When WSSe (space group P-6m2) (-2.4% biaxial strain in (0001), no Poisson relaxation) is calculated with PET-MAD-S 1.6+D3(BJ) (machine-learned potential) (remark: without LO-TO splitting), the highest-frequency Γ mode without LO–TO splitting is 427 cm^-1. As measured, WSSe (Janus 2H-type monolayer, P3m1) has a highest zone-centre phonon of 423 cm⁻¹ (monolayer, 10 K, Raman).

When ordered CaMg0.5Zn1.5O3 (space group R3) (biaxially strained by -3% in the (0001) plane) is calculated with PBE, the electron band mass is 0.27 mₑ.

When Mn3Al2O6 (space group Cm) is calculated with r2SCAN, the magnetic moment is 0.00 μB per atom.

We ran PET-OMat-S (machine-learned potential) on Ga4Al4N5P3 (space group Pm) and found that its formation enthalpy is -0.57 eV atom⁻¹.

We ran PBE on MoReO6 (space group P4/mmm) and found that its average volume per atom is 13.7 Å^3/atom.

We ran PBE on PbSbAsO6 (space group P312) (biaxially strained by +1% in the (0001) plane) and found that its ΔE vs. the undeformed cell is 2.270 meV/atom and its mean biaxial stress (tension positive) is 2.763 GPa.

We ran PBEsol on RuFeS4 (space group P2/m) (+1.5% biaxial strain in the (010) plane, other dimensions held) and found that its avg. NN distance rNN is 2.262 Å, its shortest bond length from Fe to its first coordination sphere is 2.243 Å and its d_max from Fe to its first coordination shell is 2.261 Å.

We ran PET-OMAD-S (machine-learned potential) on BeGeSb2 (space group P3m1) and found that its average volume per atom is 25.0 Å^3/atom.

We ran PBE on rosiaite-type PbSb2O6 and found that its average volume per atom is 15.3 Å^3/atom. When it is measured, the volume is 14.49 Å³/atom (diffraction).

We ran PBE+D3(BJ) on BiTaC2 (space group P3m1) and found that its formation enthalpy is 0.76 eV atom⁻¹.

We ran PBE on TaBiPb2O6 (space group Fm-3m) and found that its formation enthalpy is -1.64 eV atom⁻¹.

We ran PET-OMAD-S (machine-learned potential) on Pt2Mo-type Ni2V (-1% uniaxial strain parallel to [100]) (remark: without LO-TO splitting) and found that its highest-frequency Γ mode without LO–TO splitting is 283 cm^-1.

When hcp Mg (space group P63/mmc) is calculated with LDA (VWN) (remark: doubtful), the mean magnitude of the group velocity on the Fermi surface is 9.578 10⁵ m/s.

When CoPt2Fe9 (space group P4/mmm) is calculated with PET-OMat-S (machine-learned potential), the elastic stiffness coefficient c44 is 108.2 GPa, the Poisson's ratio (Voigt–Reuss–Hill average) is 0.336, the longitudinal sound speed in the polycrystalline material is 4.863 km s⁻¹, the shear sound speed (polycrystalline) is 2.417 km s⁻¹ and the θD from the mean sound velocity is 347.1 K.

We ran r2SCAN on NaHF2 (space group R-3m) and found that its average volume per atom is 11.6 Å^3/atom. In experiments on it, the volume is 11.98 Å³/atom (diffraction).

When a free-standing 2D crystal of ordered PbSe0.5S0.5 is calculated with r2SCAN, the IP is 4.38 eV.